compound; space group; system; method; remark; result; lab value
monoclinic PdSeS; P21/c; +1% biaxial strain in the (001) plane; rev-vdW-DF2; -; "length of lattice vector a 5.813 Å; unit-cell parameter b 7.470 Å; lattice parameter c 5.661 Å; D_calc 5.877 g/cc; ⟨d_NN⟩ 2.305 Å; shortest Pd–neighbor distance in the first coordination shell 2.377 Å"; -
tetragonal BST 50/50; P4/mmm; P4/mmm order with 33% unlike pairs; GGA-PBE; -; "D_calc 5.456 g/cc; ⟨d_NN⟩ 2.146 Å"; -
trigonal AgMnFeF6; P321; -; PBE+U; -; maximum atom-resolved spin moment 4.660 μ_B; -
orthorhombic ZrTaSi2; Pmmm; -; PET-OMAD-S (machine-learned potential); -; atomic volume 16.4 Å3/atom; -
cubic zinc chromite; Fd-3m; -1.2% biaxial strain in the (001) plane; GGA-PBEsol; "not the ground state; without LO-TO splitting"; top zone-centre optical mode 670 cm⁻¹; unstrained ZnCr2O4 (cubic spinel, Fd-3m): highest zone-centre phonon 688 cm⁻¹ (single crystal, 300 K, Raman scattering)
Ce2Co2AlAs; P4mm; -; GGA-PBE; -; "D_calc 7.121 g/cc; ⟨d_NN⟩ 2.609 Å; length of lattice vector a 4.159 Å; lattice parameter c 6.740 Å; mean distance between the Ce site and its first-shell neighbors 3.051 Å"; -
hexagonal WMoSe2Te2; P-6m2; -1.2% biaxial strain in the (0001) plane; rev-vdW-DF2; -; atomic volume 22.4 Å3/atom; -
C14 ScFe2; P63/mmc; +2% biaxial strain in the (0001) plane, other dimensions held; DFT-LDA; -; magnetic moment per atom 0.77 μB per atom; ScFe2 (P63/mmc): net moment 0.773 μB/atom (at 4 K, from magnetisation isotherms, on a powder)
α-SnO; P4/nmm; +0.8% biaxial strain in the (001) plane; PBE+D3(BJ); -; "length of lattice vector a 3.868 Å; lattice parameter c 4.723 Å; D_calc 6.331 g/cc; ⟨d_NN⟩ 2.251 Å; shortest Sn–neighbor distance in the first coordination shell 2.251 Å; maximum first-shell bond length around tin 2.251 Å"; "unstrained SnO (B10 type, P4/nmm): a = 3.81, c = 4.82 Å; unstrained SnO (tetragonal, P4/nmm): density 6.45 g/cm³ (298 K)"
orthorhombic MnWCoNi; Fmmm; +1.5% biaxial strain in the (001) plane; DFT-LDA; -; atomic volume 11.4 Å3/atom; -
BaCaTiSnO6; I-4; -; GGA-PBEsol; -; "D_calc 5.806 g/cc; ⟨d_NN⟩ 2.097 Å; length of lattice vector a 5.588 Å; lattice parameter c 8.061 Å; mean distance d_avg of the 12 nearest atoms from the Ca site 2.816 Å"; -
hexagonal LaCu2; P6/mmm; at 3 GPa; GGA-PBEsol; -; "electronic density of states near the Fermi level (within about 0.2 eV) 0.591 states/eV per atom; Fermi-surface average of v_F 5.465 10⁵ m/s; Drude plasma energy ħω_p averaged over directions 5.376 eV; ω_p (basal plane) 5.782 eV; bare c-axis plasma frequency ω_p,c 4.457 eV; bulk resistivity × MFP, directional mean 10.64 10⁻¹⁶ Ω m²"; -